{"compound": "NaIrSe2", "space_group": "P-3m1", "method": "DFT-PBEsol", "bulk modulus [GPa]": 64}
{"compound": "LiCaP", "space_group": "P-62m", "method": "DFT-HSE06", "electron effective mass [electron masses]": 0.37}
{"compound": "Zr2AuC", "space_group": "P63/mmc", "method": "DFT-PBEsol", "volume [Å³ per atom]": 17}
{"compound": "Na2AgCl3", "space_group": "Immm", "system": "biaxial ε_∥ = +2%, (001) plane", "method": "r²SCAN+rVV10", "volume [Å³ per atom]": 22}
{"compound": "hexagonal InFeO3", "method": "HSE12s", "remark": "not the ground state", "largest spin moment on one atom [μB]": 4.224}
{"compound": "Zn2Ge2P2SbAs", "space_group": "P1", "system": "+2.4% biaxial strain in the (001) plane", "method": "DFT-HSE06", "remark": "without LO-TO splitting", "highest zone-center phonon [cm⁻¹]": 367}
{"compound": "CaAg4P2", "space_group": "Cmmm", "system": "biaxial ε_∥ = +1.6%, (001) plane", "method": "DFT-r2SCAN", "remark": "without LO-TO splitting", "highest zone-center phonon [cm⁻¹]": 384}
{"compound": "Sr3Al2O6", "space_group": "I4/mmm", "system": "-0.8% biaxial strain in the (001) plane", "method": "DFT-PBEsol", "remark": "without LO-TO splitting", "highest zone-center phonon [cm⁻¹]": 713}
{"compound": "Rb3GaH6", "space_group": "Fm-3m", "method": "DFT-PBEsol", "Poisson's ratio (Hill average)": 0.369, "longitudinal speed of sound in a polycrystal [km/s]": 3.047, "transverse speed of sound in a polycrystal [km/s]": 1.387, "elastic Debye temperature [K]": 182.0}
{"compound": "B11 TiAu", "expt.": "TiAu (Pm-3m): volume 17.23 Å³/atom (diffraction)", "method": "DFT (LDA)", "volume [Å³ per atom]": 16}
{"compound": "Ni2Bi", "space_group": "Fd-3m", "method": "DFT-r2SCAN", "volume [Å³ per atom]": 15}
{"compound": "SrMgCu2Zn2", "space_group": "P-3m1", "method": "HSE03", "volume [Å³ per atom]": 20}
{"compound": "Hf3VAl2C2", "space_group": "P3m1", "method": "DFT-HSE06", "shear modulus (Hill average) [GPa]": 107.5, "Young's modulus (Hill average) [GPa]": 257.7, "elastic constant C11 [GPa]": 273.3, "elastic constant C12 [GPa]": 51.01, "elastic constant C13 [GPa]": 91.16, "elastic constant C33 [GPa]": 272.6}
{"compound": "Ba2MgCl6", "space_group": "P-62m", "expt.": "Ba2MgCl6 (phase not stated): refractive index 1.726 (at 589 nm, greatest principal value)", "method": "DFT-r2SCAN", "mean electronic relative permittivity": 3.259, "long-wavelength refractive index (mean over directions)": 1.805}
{"compound": "K2Na4BiAs", "space_group": "Pmm2", "method": "DFT-r2SCAN", "remark": "without LO-TO splitting", "highest zone-center phonon [cm⁻¹]": 206}
{"compound": "Sn3Se4Te2", "space_group": "P-3m1", "method": "rev-vdW-DF2", "remark": "doubtful: it relaxed to a cell whose proportions differ from the given one's by over 8%; without LO-TO splitting", "highest zone-center phonon [cm⁻¹]": 208}